bismite (Bi2O3)
functional: GGA-PBE
a: 5.936 Å
b-axis length: 8.360 Å
lattice constant c: 7.572 Å
lattice angle β: 112.65 °
measured: a = 5.849, b = 8.166, c = 7.51 Å (monoclinic alpha, P21/c setting, on the paper's own axes)

Fe2VSn [#225]
functional: vdW-DF2
a: 6.157 Å
measured: a = 5.959 Å (diffraction)

K2ZnSn2Se6 [#130]
functional: PBE+D3
a: 8.119 Å
lattice constant c: 19.542 Å
measured: a = 8.151, c = 19.57 Å (293 K, diffraction)

LiOH [#129]
functional: BEEF-vdW
a: 3.586 Å
lattice constant c: 4.717 Å
measured: a = 3.56, c = 4.34 Å (tetragonal)

MAX-phase Ti2GeC
functional: rev-vdW-DF2
a: 3.078 Å
lattice constant c: 12.908 Å
measured: a = 3.078, c = 12.934 Å (298 K)

Na2In2GeSe6 [#9]
functional: PBE+D3
a: 12.758 Å
b-axis length: 8.004 Å
lattice constant c: 12.794 Å
lattice angle β: 109.30 °

double perovskite Ba2MgWO6 [Fm-3m]
functional: optB86b-vdW
a: 8.111 Å
measured: a = 8.099 Å (powder X-ray diffraction)

Pd2ZrGa [Fm-3m]
functional: PBE+D3
a: 6.379 Å
measured: a = 6.375 Å (polycrystal, powder XRD)

Cs2W3O9(TeO3) [#173]
functional: vdW-DF3-opt2
a: 7.362 Å
lattice constant c: 12.294 Å
measured: a = 7.328, c = 12.408 Å (296 K, diffraction)

Tl3AsS4 [Pnma]
functional: AM05
a: 9.103 Å
b-axis length: 10.866 Å
lattice constant c: 9.171 Å
measured: a = 8.894, b = 10.855, c = 9.079 Å (diffraction, on the paper's own axes)

BaHgS2 [#26]
functional: PBE0
a: 4.239 Å
b-axis length: 14.497 Å
lattice constant c: 7.401 Å
measured: a = 4.217, b = 14.409, c = 7.335 Å (296 K, diffraction, on the paper's own axes)

FeSO4 [#62]
functional: r²SCAN
a: 8.710 Å
b-axis length: 6.771 Å
measured: a = 8.704, b = 6.801, c = 4.787 Å (293 K, diffraction, on the paper's own axes)

CdI2-type GeI2 [#164]
functional: OFR2
a: 4.196 Å
lattice constant c: 6.913 Å
measured: a = 4.249, c = 6.833 Å (hexagonal, single crystal)

CsGeB3O7 [#33]
functional: GGA-PBEsol
a: 9.581 Å
b-axis length: 9.837 Å
lattice constant c: 7.020 Å
measured: a = 9.542, b = 9.823, c = 7.009 Å (293 K, diffraction, on the paper's own axes)

Nd4InSbS9 [#96]
functional: LDA
a: 9.935 Å
lattice constant c: 27.494 Å
measured: a = 10.072, c = 27.829 Å (293 K, diffraction)

Cs5P5Se12 [#81]
functional: GGA-PBE
a: 14.364 Å
lattice constant c: 7.748 Å
measured: a = 13.968, c = 7.546 Å (292 K, diffraction)

CdMoTeO6 [#113]
functional: LAK
a: 5.324 Å
lattice constant c: 9.220 Å
measured: a = 5.284, c = 9.059 Å (powder X-ray diffraction)

2H-MoSe2
functional: rVV10
a: 3.361 Å
lattice constant c: 13.146 Å
measured: a = 3.289, c = 12.92 Å (2H, powder X-ray diffraction)

VOCl [#59]
functional: r2SCAN+U+rVV10
a: 3.310 Å
b-axis length: 3.753 Å
lattice constant c: 7.917 Å
measured: a = 3.295 Å (powder X-ray Rietveld refinement, on the paper's own axes)

beta-PbF2
functional: BEEF-vdW
a: 6.060 Å
measured: a = 5.93 Å (CaF2 type (C1), phase stable above 200 C)

cubic perovskite CsCaCl3
functional: r2SCAN+D4
a: 5.392 Å
measured: a = 5.396 Å (perovskite)

Cs2HgSe2 [#55]
functional: revTPSS
a: 8.340 Å
b-axis length: 10.525 Å
lattice constant c: 4.804 Å
measured: a = 8.185, b = 10.33, c = 4.711 Å (single crystal, 100 K, single-crystal X-ray diffraction, on the paper's own axes)

rock-salt InTe
functional: RPBE
a: 6.374 Å
measured: a = 6.177 Å (298 K)

LaCuOS [P4/nmm]
functional: PBE+D3
a: 3.954 Å
lattice constant c: 8.388 Å
measured: a = 3.999, c = 8.53 Å (X-ray diffraction)